Fe3Al [Fm-3m] by optB86b-vdW → bulk modulus B 186 GPa; vs measured: bulk modulus 147 GPa (sound velocities)